DFT results

1. Zr2Pt2Te3Se5 (Pm, monoclinic), [010] axis strained uniaxially by -0.8%: r2SCAN+rVV10 V/N 26 Å^3/atom
2. Ga5AlN2As4 (Cm, monoclinic), [001] axis strained uniaxially by +1.5%: r2SCAN V/N 19 Å^3/atom
3. Ir4Cu3Al (I4/mmm, tetragonal): OFR2 V/N 13 Å^3/atom
4. Sr2YRuO6 (C2/m, monoclinic): r2SCAN V/N 14 Å^3/atom
5. SrCaY4O8 (F-43m, cubic): PET-MAD-S 1.6 (machine-learned potential) V/N 16 Å^3/atom
6. perovskite KMgF3 (Pm-3m): TPSS V/N 13 Å^3/atom [measured: volume 12.67 Å³/atom (diffraction)]
7. 3R-ScCuO2, +3% (11-20) biaxial strain: HSE06 V/N 13 Å^3/atom [measured: unstrained ScCuO2 (R-3m): volume 12.75 Å³/atom (diffraction)]
8. D019 Mn3Sn: HSE06 V/N 18 Å^3/atom [measured: volume 15.77 Å³/atom (diffraction)]